Computed values

SrV3O7 (Pmmn) by DFT-r2SCAN → magnetic moment per atom 0.27 μB/atom
ScGaAl2O6 (R3) by SevenNet-l3i5 (machine-learned potential) (remark: without LO-TO splitting) → highest Γ-point phonon frequency 685 cm⁻¹
Ge7C (P3m1) by rSCAN (remark: doubtful: it includes the strain energy of another functional's geometry) → E_form 0.35 eV per atom
NaFeO2 (sodium ferrite) (C2/m) by DFT-HSE06 → theoretical band-gap energy 2.91 eV
HfTi3VN5 (Cm), -1% biaxial strain in the (100) plane by DFT-PBE → volume 9.8 A^3/atom
IrP4 (Immm) by PET-OMat-S (machine-learned potential) (remark: doubtful: it includes the strain energy of another functional's geometry) → E_form 0.12 eV per atom
InGa3P2Sb2 (R3m) by DFT-r2SCAN → volume 25.8 A^3/atom
LiAlFe4Se8 (F-43m) by WC → N(E) within ~0.4 eV of EF 0.794 states/eV per atom, spin polarization near the Fermi level -66.94 %, maximum atom-resolved spin moment 1.032 Bohr magnetons
LaAlO3 (lanthanum aluminate) (Imma), +3.6% biaxial strain in the (001) plane by DFT-r2SCAN (remark: doubtful) → directional harmonic mean hole mass ⟨1/mh*⟩⁻¹ 1.626 mₑ
AlIn3P2As2 (Pm) by PET-OMAD-S (machine-learned potential) → volume 25.3 A^3/atom
CoMnCSe (Pmn2_1) by DFT-r2SCAN → N(E) within ~0.2 eV of EF 0.376 states/eV per atom, spin polarization near the Fermi level 55.06 %, maximum atom-resolved spin moment 2.353 Bohr magnetons
NaCuAs (P6_3/mmc) by DFT-PBE → theoretical band-gap energy 0.00 eV
LuScTa2O8 (P2), +2.25% uniaxial strain along [001], other dimensions held by DFT-PBE → directional harmonic mean hole mass ⟨1/mh*⟩⁻¹ 2.422 mₑ, strain energy Es 5.001 meV atom⁻¹, stress along the uniaxial loading direction (positive for tension) 6.135 GPa
PbFe2SnO6 (P4/mmm), at 6 GPa by SCAN → N(E) within ~0.2 eV of EF 0.318 states/eV per atom, maximum atom-resolved spin moment 3.129 Bohr magnetons
Si2CGe (Pm), +0.8% uniaxial strain along [001] by DFT-PBEsol → theoretical band-gap energy 0.00 eV
gamma-TaNO, +1.6% uniaxial strain along [001] by DFT-PBEsol → theoretical min. direct gap 2.405 eV; vs observed: unstrained TaNO (C2/m): smallest direct gap = 2.59 eV (powder, optical)